MgCd3O4 (Cmmm), chemically ordered, Imma / GGA-PBEsol / volume: 12.1 Å³/atom
Fe2Co3PtNi2 (Pmm2) / HSE (remark: doubtful: it relaxed to a cell whose proportions differ from the given one's by over 8%) / volume: 12.4 Å³/atom
NbIr2Al5 (I4/mmm) / HSE / volume: 14.8 Å³/atom
L12-ordered Au3Cu, -2% isotropic strain within the (111) plane / EAM (force field) / volume: 15.1 Å³/atom; vs observed: unstrained Au3Cu (Pm-3m): volume 15.58 Å³/atom (diffraction)